DFT results

* Ga1 Ni2 V1 in I4/mmm: DFT-PBEsol atomic volume 12 Å³ per atom; vs experimental value: Ga1 Ni2 V1 (Fm-3m): volume = 12.23 Å³/atom (diffraction)
* Ga6Al4As5P3Sb2 in C2: DFT-PBEsol atomic volume 23 Å³ per atom